DFT results

[DFT-r2SCAN] calcium ferrate(IV) (Pnma), (100)-oriented surface, 5.3 Å film: ⟨d_NN⟩ = 1.910 Å, extent of the slab's atomic coordinates along the surface normal = 4.524 Å, separation of the closest pair of atoms = 1.709 Å
[SevenNet-l3i5+D3(BJ) (machine-learned potential)] NaPSe₃ (010) (C2/m), 7.7 Å film: specific surface energy = 0.28 J m-2
[DFT-PBEsol] cesium graphite (101̄0) (P6/mmm), 17.2 Å film: specific surface energy = 2.60 J m-2
[r2SCAN+rVV10] Cu₃PtY₂La₂ (Pmm2): volume = 23.1 Å3/atom
[rVV10] Mo₃TaSe₇Te (P3m1), neutral vacant selenium site (site 2 of 7), 36-atom cell: density of states within about 0.4 eV of the Fermi energy = 0.202 states/eV per atom
[sX-LDA] PtLa (110) (Fm3̄m), 16.8 Å film (remark: doubtful: it includes the strain energy of another functional's geometry): specific surface energy = 1.15 J m-2
[DFT (LDA)] InZrSc, thin film exposing the (100) face, about 8 Å thick, with Pb for the outermost In (remark: doubtful): density of states within about 0.2 eV of the Fermi energy = 1.151 states/eV per atom
[DFT-r2SCAN] Al₇Nb₄Ta₂ (R3̄m): volume = 16.2 Å3/atom
[HISS] Ag₁₀Pd₇Cu (P1), far pair: density of states within about 0.4 eV of the Fermi energy = 0.207 states/eV per atom
[DFT-PBEsol] In₃Ti₃Sc (101̄0) (P6₃/m), 14.2 Å film: vacuum work function = 3.74 eV
[TASK] InSbSe₂ (112̄0) (R3̄m), 14.6 Å film (remark: doubtful): vacuum work function = 3.74 eV
[MS-PBEl] ZrTiSb2 (P21), (100) surface, 11.0 Å film (remark: doubtful: it includes the strain energy of another functional's geometry): specific surface energy = 1.21 J m-2
[BEEF-vdW] alpha′-InAg₃, aluminum dopant on an indium site, 1 in 8 (remark: doubtful): density of states within about 0.4 eV of the Fermi energy = 0.354 states/eV per atom
[BEEF-vdW] ordered Cu₂Al₀.₅In₀.₅S₃ (Cm) (remark: doubtful: it includes the strain energy of another functional's geometry): formation energy per atom = -0.54 eV atom⁻¹
[PET-MAD-S 1.6 (machine-learned potential)] TiRhPtAu (I-4m2), (100) surface, 11.9 Å film: specific surface energy = 2.13 J m-2
[SevenNet-0+D3(BJ) (machine-learned potential)] KTbS2 (R-3m): volume = 25.5 Å3/atom [experimental value: volume 25.94 Å³/atom (295 K, diffraction)]